Simulation summary

| compound | symmetry | system | theory | remark | V/N [Å³/atom] | measured |
|---|---|---|---|---|---|---|
| AgPt2Y2 | Immm | - | r2SCAN+rVV10 | - | 21.0 | - |
| NaScMnCl6 | P312 | - | r2SCAN | - | 24.6 | - |
| MnCr3Hf2 | R-3m | +2.4% uniaxial strain along [11-20] | r2SCAN | - | 14.5 | - |
| AlSiS | R-3m | -0.75% biaxial strain in the (0001) plane | r2SCAN+rVV10 | - | 21.1 | - |
| 3R-NbS2 | R3m | - | GFN1-xTB (tight binding) | doubtful: it relaxed to a cell whose proportions differ from the given one's by over 8% | 15.9 | - |
| HgZn2AsI3 | Pm | - | PBEsol | - | 33.4 | - |
| SnTiTe4 | P3m1 | +1.5% biaxial strain in the (0001) plane | LDA | - | 27.9 | - |
| La4Y4Bi3Sb | I4mm | - | r2SCAN | - | 32.4 | - |
| Au2Ga2Te3Se | C2 | - | PET-OMat-S (machine-learned potential) | - | 29.8 | - |
| RhFe2Mn | I4/mmm | - | MACE-MPA-0 (machine-learned potential) | - | 12.6 | - |
| ZrHf3CN3 | Pm-3m | - | HSE06 | - | 11.9 | - |
| Al2Ir | P-62m | - | HSE03 | - | 14.4 | - |
| BiK2CsF6 | R3 | at 1.5 GPa | PET-MAD-S 1.6 (machine-learned potential) | - | 20.4 | - |
| In2AlMgSr2 | Cm | +2.25% uniaxial strain along [010] | r2SCAN | - | 29.2 | - |
| In3Ni2 | P-3m1 | -0.8% uniaxial strain along [11-20] | PBEsol | - | 17.3 | unstrained In3Ni2 (P-3m1): volume = 17.65 Å³/atom (diffraction) |
| Sc2S | P-3m1 | +1.2% uniaxial strain along [1-100] | TM | - | 20.6 | - |
| TiZr3Se2Te6 | P2/m | -1% biaxial strain in the (001) plane | HSE06+D3(BJ) | - | 25.7 | - |
| Cu3HfSe4 | P-43m | - | PET-MAD-S 1.6 (machine-learned potential) | - | 23.0 | - |
| PtZrO4 | I4_1md | - | PBEsol | - | 11.8 | - |
| Al3In2As2Sb3 | R3m | - | PBEsol | - | 28.7 | - |
| Cs2Li2SeTe | P4mm | - | PBEsol | - | 31.0 | - |
| SnSTe | P-6m2 | - | r2SCAN+rVV10 | - | 26.0 | - |
| VAs | I4_1md | - | PBEsol | - | 14.7 | - |
| SnPbSSe | R3m | -3% biaxial strain in the (0001) plane | rSCAN | - | 26.1 | - |